Calculated properties

According to rev-vdW-DF2, SrTeF6 in C2/m has a volume of 23.1 Å³ per atom. According to DFT (PBEsol), Ca2MnO6Te in Fm-3m, No. 225 (remark: not the ground state) has a volume of 12.3 Å³ per atom. At the TM level, InP (biaxially strained by -2.25% in the (110) plane) shows a volume of 24.7 Å³ per atom. In the lab, unstrained InP (F-43m) shows a volume of 25.27 Å³/atom (diffraction). According to DFT (r2SCAN), SrCaC2O6 in R-3 has a volume of 13.3 Å³ per atom. Measurements on SrCaC2O6 (Pmc21) find a volume of 12.24 Å³/atom (diffraction). According to PET-OMat-S (machine-learned potential), MgZrAuAg in F-43m has a volume of 19.1 Å³ per atom. At the DFT (LDA) level, CaSF in C2/m shows a volume of 16.6 Å³ per atom. According to MACE-MPA-0+D3(BJ) (machine-learned potential), wurtz-stannite AgCd2GaSe4 has a volume of 26.8 Å³ per atom. According to AM05, Al3RhTi2 in P3m1, No. 156 has a volume of 15.6 Å³ per atom. According to r²SCANh, ordered Mg0.2Cd0.8Te in I-4m2, No. 119 has a volume of 34.8 Å³ per atom. At the DFT (PBEsol) level, cristobalite-type AlO4P in I-4, No. 82 shows a volume of 15.8 Å³ per atom. Experiment gives AlO4P (P3121) a volume of 12.89 Å³/atom (diffraction). According to DFT (r2SCAN), ordered Mg0.5Zn0.5O in Pmn21, No. 31 (biaxially strained by +1.6% in the (001) plane) has a volume of 12.4 Å³ per atom. According to SevenNet-l3i5 (machine-learned potential), As3CdGeIn2Sb in Cm, No. 8 has a volume of 29.6 Å³ per atom. At the DFT (LDA) level, B20 NiSi in P213 (-3% biaxial strain in the (001) plane) shows a volume of 10.7 Å³ per atom. Experimentally, unstrained NiSi (Pnma) has a volume of 12.09 Å³/atom (diffraction). According to LAK, CdN2Sn in I-42d, No. 122 has a volume of 16.3 Å³ per atom. At the DFT (r2SCAN) level, CuF6Ti in Fm-3m, No. 225 shows a volume of 14.4 Å³ per atom. At the OFR2 level, B6Mo2Y in P6/mmm, No. 191 shows a volume of 9.6 Å³ per atom. According to rev-vdW-DF2, Ta2InAl in I-4m2 has a volume of 18.3 Å³ per atom. At the PET-OMAD-S (machine-learned potential) level, B4HfSc in P6/mmm, No. 191 (periodic 1/1 multilayer) shows a volume of 9.8 Å³ per atom. According to MACE-MPA-0 (machine-learned potential), zinc-blende MgS has a volume of 23.2 Å³ per atom. When MgS (Fm-3m) is measured, the volume is 17.61 Å³/atom (diffraction). According to r²SCAN+rVV10, Ge2LaNiSn in I4mm, No. 107 has a volume of 20.3 Å³ per atom. At the rigid-ion Morse (force field) level, CaMgO2 in P4/nmm shows a volume of 13.0 Å³ per atom. According to DFT (PBEsol), Au3MgMo2 in P4/mmm, No. 123 has a volume of 16.1 Å³ per atom. At the MACE-MPA-0 (machine-learned potential) level, C2Hf2NbTi in Pm, No. 6 shows a volume of 15.1 Å³ per atom. According to hybrid DFT (HSE06), AgCs3F6 in P-1, No. 2 (at 4 gigapascals) (remark: doubtful: the cells may be in different spin or electronic states, so their differences needn't come from the stated change) has a volume of 20.1 Å³ per atom. According to r²SCAN+rVV10, Al2Ti in Pmmn, No. 59 has a volume of 16.3 Å³ per atom. Experiment gives Al2Ti (Cmmm) a volume of 16.09 Å³/atom (diffraction). At the DFT (PBEsol) level, AgRh2Y3 in P4/mmm, No. 123 shows a volume of 20.6 Å³ per atom. According to DFT (PBEsol), Al2CaZn in R-3m, No. 166 has a volume of 21.4 Å³ per atom. At the hybrid DFT (HSE06) level, P2SrZn2 in I4/mmm, No. 139 shows a volume of 20.2 Å³ per atom. According to PET-OMat-S (machine-learned potential), TiPt2 in I4/mmm has a volume of 15.8 Å³ per atom. According to DFT (LDA), TiNbCN in P4/mmm has a volume of 10.0 Å³ per atom. At the DFT (r2SCAN) level, BaMgTe2 in R3m, No. 160 shows a volume of 34.1 Å³ per atom. At the DFT (r2SCAN) level, CHf2NTi2 in Pm, No. 6 shows a volume of 14.3 Å³ per atom.